TiHfO4 [Pc] was studied in PBEsol, where its E_f equals -3.4 eV atom⁻¹. Experimentally, TiHfO4 (orthorhombic alpha-PbO2 type, disordered, Pbcn) has a formation enthalpy of -2034 kJ/mol (powder, 298 K, oxide-melt solution calorimetry with tabulated oxide enthalpies).